DFT results

rhombohedral indium(II) selenide / r²SCAN+D3(BJ) / mean atomic volume 29.6 Å³ per atom
In<sub>2</sub>BP<sub>3</sub> in I-4m2 / LDA / mean atomic volume 19.5 Å³ per atom
WVGe<sub>2</sub>Si<sub>2</sub> in Amm2 / GGA-PBEsol / mean atomic volume 13.8 Å³ per atom
Mg<sub>2</sub>SnO<sub>4</sub> (magnesium orthostannate) in Cmc2<sub>1</sub>, at a pressure of 5 GPa / HSE06 / mean atomic volume 10.3 Å³ per atom
AlB2-type ZrB2 in P6/mmm / MACE-MPA-0 (machine-learned potential) / mean atomic volume 10.4 Å³ per atom; vs measured: volume 10.18 Å³/atom (diffraction)
GaAs in P42/mnm / r²SCAN / mean atomic volume 24.0 Å³ per atom; vs measured: GaAs (F-43m): volume 22.59 Å³/atom (diffraction)
La-Sc-Ni-Al compound LaScNi<sub>2</sub>Al<sub>2</sub> in P-3m1 / HSE06 / mean atomic volume 18.9 Å³ per atom
Ni-Cu-Al compound Ni<sub>2</sub>CuAl in P4/mmm / EAM (force field) (remark: doubtful: it relaxed to a cell whose proportions differ from the given one's by over 8%) / mean atomic volume 12.5 Å³ per atom
Ta-Tl compound Ta<sub>3</sub>Tl in P4/mmm / GGA-PBEsol / mean atomic volume 18.6 Å³ per atom
In-Ga compound InGa in P4/mmm / PET-OMat-S (machine-learned potential) (remark: doubtful: it relaxed to a cell whose proportions differ from the given one's by over 8%) / mean atomic volume 23.1 Å³ per atom
ScAlN<sub>2</sub> (scandium aluminum nitride) in P3m1 / GGA-PBEsol / mean atomic volume 12.3 Å³ per atom
alpha-Sr<sub>2</sub>VO<sub>4</sub> in I4/mmm, +2.4% biaxial strain parallel to (100) / MACE-MPA-0 (machine-learned potential) / mean atomic volume 14.1 Å³ per atom; vs measured: unstrained Sr2VO4 (I4/mmm): volume 13.22 Å³/atom (diffraction)
BeCd<sub>3</sub>S<sub>4</sub> (beryllium cadmium sulfide) in P-43m / BLYP+D3(BJ) / mean atomic volume 21.8 Å³ per atom
V-Co compound V<sub>2</sub>Co in I4/mcm / r²SCAN-L / mean atomic volume 12.5 Å³ per atom
Hf-Fe-Ni compound Hf<sub>3</sub>Fe<sub>2</sub>Ni in P4/mmm / r²SCAN / mean atomic volume 15.4 Å³ per atom
Ge<sub>4</sub>S<sub>5</sub>O<sub>3</sub> in P1 / r²SCAN / mean atomic volume 20.9 Å³ per atom
CoSi<sub>2</sub> (cobalt disilicide) in I4/mcm, at a pressure of 4.5 GPa / SCAN+rVV10 / mean atomic volume 11.4 Å³ per atom; vs measured: CoSi2 (Fm-3m) at ambient pressure: volume 12.87 Å³/atom (diffraction)
KRbAl<sub>2</sub>S<sub>4</sub> (potassium rubidium aluminum sulfide) in Pm / GGA-PBEsol / mean atomic volume 30.0 Å³ per atom
Ba<sub>2</sub>CuAgO<sub>3</sub> (barium copper silver oxide) in Cm / MACE-MPA-0+D3(BJ) (machine-learned potential) / mean atomic volume 22.2 Å³ per atom
Nb-Au compound NbAu in Cmme / MACE-MPA-0 (machine-learned potential) / mean atomic volume 18.0 Å³ per atom
CdSiN2 in I-42d / GGA-PBEsol / mean atomic volume 11.8 Å³ per atom
YVO4 in I41/amd / CHGNet 0.3.0 (machine-learned potential) / mean atomic volume 13.9 Å³ per atom; vs measured: volume 13.28 Å³/atom (diffraction)
Mg-Y-Lu-In compound Mg<sub>2</sub>Y<sub>2</sub>LuIn in P-3m1 / BLYP / mean atomic volume 27.2 Å³ per atom
Nb-W-Mo compound NbWMo<sub>4</sub> in Cmm2 / GGA-PBEsol / mean atomic volume 15.7 Å³ per atom
K<sub>2</sub>SrSnS<sub>4</sub> (potassium strontium tin sulfide) in I-42m, -3% biaxial strain parallel to (001) / GGA-PBEsol / mean atomic volume 24.7 Å³ per atom
MgYSiGe<sub>2</sub> in P3m1 / WC / mean atomic volume 21.0 Å³ per atom
HgTe (mercury(II) telluride) in C222 / r²SCAN / mean atomic volume 31.8 Å³ per atom; vs measured: HgTe (F-43m): volume 33.50 Å³/atom (diffraction)
Ba-Ag-Cu compound BaAgCu in P-6m2 / BLYP / mean atomic volume 28.9 Å³ per atom
Mg<sub>2</sub>BeZnSe<sub>4</sub> (magnesium beryllium zinc selenide) in I-42m / LDA / mean atomic volume 22.0 Å³ per atom
Rh<sub>3</sub>Ag<sub>2</sub>Sb (rhodium silver antimonide) in P-3m1, -2.4% biaxial strain parallel to (0001) / r²SCAN / mean atomic volume 15.4 Å³ per atom
In<sub>7</sub>As<sub>2</sub>P<sub>5</sub> in R3m / r²SCAN / mean atomic volume 26.5 Å³ per atom
YRh<sub>2</sub>NiB (yttrium rhodium nickel boride) in P4/mmm, uniaxial [100] strain of -2% / r²SCAN / mean atomic volume 13.8 Å³ per atom